Task: estimate the DFT (LDA) result for nickel(II) oxide (P4_2/mmc) (-2% strain applied along the [100] axis).
Answer: mean atomic volume 9 Å³/atom
Experiment gives unstrained NiO (Fm-3m) a volume of 9.11 Å³/atom (diffraction).

Task: estimate the PBE+D3(BJ) result for AlBNP (P-6m2) (remark: doubtful: the gap is so narrow that the bands may be crossed or inverted).
Answer: theoretical band gap 0.1 eV

Task: estimate the DFT-PBE result for ζ′-Au5Sn (-2.25% (0001) biaxial strain).
Answer: strain perpendicular to the (0001) plane 2.690 %

Q: What does DFT-PBEsol give for BaAlGeH (P3m1) (-2.25% uniaxial strain along [0001], other dimensions held) (remark: without LO-TO splitting)?
A: The highest Γ-point phonon frequency is 1249 cm⁻¹.
When unstrained BaAlGeH (P3m1) is measured, the highest zone-centre phonon is 1250 cm⁻¹ (powder, infrared and inelastic neutron scattering).

Q: What does PET-OMAD-S (machine-learned potential) give for cesium tellurium chloride (Fm-3m) (at the lattice parameters of Rb2TeCl6)?
A: The min. optical phonon freq. at Γ (imag. as negative) is 49.41 cm⁻¹.

Task: estimate the DFT (LDA) result for intermetallic PtCu2Al6 (I4/mmm) (P = 3 GPa).
Answer: mean atomic volume 15 Å³/atom

Task: estimate the DFT-PBE result for RuPtGeSi (P21) (remark: doubtful).
Answer: lattice constant c 5.158 angstrom

Q: What does DFT-PBE give for Ir3Si (Pm-3m)?
A: The mean atomic volume is 14 Å³/atom.

Task: estimate the DFT (LDA) result for Ge2BiGaTe5 (R3m) (P = 3 GPa).
Answer: mean density of states in a window of roughly ±0.2 eV centred on EF 0.302 states/eV per atom

Q: What does GW (G0W0 from PBEsol) give for cubic potassium niobate?
A: The theoretical band gap is 2.6 eV.

Q: What does DFT-PBEsol give for LiCaPbNbO6 (F-43m)?
A: The density ρ is 5.495 g/cc, the mean distance to the closest neighbouring atom is 2.152 angstrom, the a is 8.121 angstrom and the ⟨dNN⟩ (Pb site, 6-fold coordination) is 2.107 angstrom.

Q: What does revPBE give for m-hafnia (P = 7.5 GPa) (remark: doubtful)?
A: The directionally averaged hole effective mass (harmonic mean) is 1.492 m_e.